First-principles data

AgTlTe (P-6m2) | r2SCAN+SOC (remark: doubtful: it includes the strain energy of another functional's geometry) | heat of formation: -0.19 eV per atom; vs experiment: AgTlTe (Pnma): formation enthalpy = -63.59 kJ/mol (298 K, EMF)
Sc2SnS4 (R-3m) | rVV10 | heat of formation: -0.99 eV per atom
HgPbCl6 (R-3) | r2SCAN | heat of formation: -0.77 eV per atom
NbRhGe (F-43m) | PBEsol | heat of formation: -0.60 eV per atom